compound & symmetry & system & functional & theoretical energy gap [eV] & experiment \\
\hline
Pb-Cu compound PbCu$_2$ & I4/mmm, tetragonal & keeping the MgCu$_2$ lattice & r2SCAN meta-GGA & 0.00 & - \\
Li-Rh-Al compound Li$_2$RhAl & F$\bar{4}$3m, cubic & +3.6% uniaxial deformation along [110], cell otherwise fixed & DFT (PBE) & 0.00 & - \\
GeSi$_2$ & P$\bar{3}$m1, trigonal & (0001) in-plane biaxial strain of +3.6% & DFT (PBE) & 0.17 & - \\
In$_3$PSb$_2$ & I4/mmm, tetragonal & 2 GPa & DFT (PBEsol) & 0.00 & - \\
Rh2O3(III)-type indium oxide & - & (001) in-plane biaxial strain of +1.5% & DFT (PBE) & 0.73 & unstrained In2O3 (Ia-3): optical gap = 3.7 eV (roughly, the onset of strong absorption, above a weak onset, at an unstated temperature) \\
Li4ZrTiSi2O10 & P4mm & +2.4% biaxial strain in the (001) plane, other dimensions held & HSE06 hybrid DFT & 4.96 & - \\
SrHCl (strontium hydride chloride) & P4/nmm, tetragonal & - & GW (G₀W₀@PBE) & 6.14 & - \\
MgPbSSe & R3m, rhombohedral & - & SCAN & 1.09 & - \\
Ge2OF5 & C2/m & - & HSE06 hybrid DFT & 4.60 & - \\
BiSbAs2O8 & Pm & - & HSE06@PBE & 4.37 & - \\
4H-silicon carbide & - & (0001) biaxial strain, ε$_∥$ = +4.5%, ε$_⊥$ = 0 & HSE06@PBE & 2.83 & unstrained SiC (4H, P63mc): band gap = 3.23 eV (approximate) \\
titanium bismuth aluminum oxide (Ti$_2$BiAlO$_6$) & P4/mmm, tetragonal & - & r2SCAN meta-GGA & 0.00 & - \\
MgS (magnesium sulfide) & P3m1, trigonal & (0001) in-plane biaxial strain of +1% & PBEsol+D3(BJ) & 3.28 & - \\
indium gallium aluminum oxide InGaAl2O6 & Cm & under uniaxial strain of -3% in the [100] direction, other dimensions fixed & HSE06@PBE & 4.50 & - \\
magnesium mercury sulfide (MgHg$_4$S$_5$) & I$\bar{4}$, tetragonal & +1.5% uniaxial deformation along [110] & r2SCAN meta-GGA & 0.55 & - \\
cubic BaF2 & Fm-3m & - & DFT (PBE) & 6.58 & band gap = 10.6 eV (probably a direct gap, at 298 K, by two-photon absorption) \\